Calculated properties

Hf9ScN12 (space group No. 12), (10-2) surface; r²SCAN; vacuum work function 2.52 eV
Zn14CuTlS16 (space group No. 115), (112) surface; r²SCAN; ionization potential 5.31 eV
BAs3O6 (space group No. 4); HSE06; calculated min. direct gap 5.45 eV; calculated SOC-corrected band gap 5.43 eV; volumetric mass density 3.06 g/cc; ΔE vs. competing phases 19 meV atom⁻¹
CuZnAl2Si3BN8 (space group Pc); HSE06; total magnetic moment per atom 0.00 Bohr magnetons per atom
Ag8Ir8O27 (space group R3m); r²SCAN (remark: the magnetic order is undecided); total magnetic moment per atom 0.04 Bohr magnetons per atom
NaMg2InTe4 (space group I-42m); r2SCAN+rVV10; volumetric mass density 4.09 g/cc; ΔE vs. competing phases 26 meV atom⁻¹; cohesive energy 3.03 eV atom⁻¹
Ba6La3Cu6Ta3O25 (space group Cmmm); r²SCAN; shear modulus 82 GPa; Young modulus 208 GPa
V2GeAs (space group P21/m); r²SCAN; K0 92 GPa
BiAl(AsO3)(BO3) (space group P1); r²SCAN; calculated min. direct gap 3.99 eV
HfTiO4 (space group I41/amd); r²SCAN; V/N 12.1 Å^3/atom
Ta2Sb (space group P4/nmm); r²SCAN; total magnetic moment per atom 0.00 Bohr magnetons per atom
B-Nb2O5 (space group No. 15); r2SCAN+rVV10; V/N 11.9 Å^3/atom; vs measured: volume 11.91 Å³/atom (diffraction)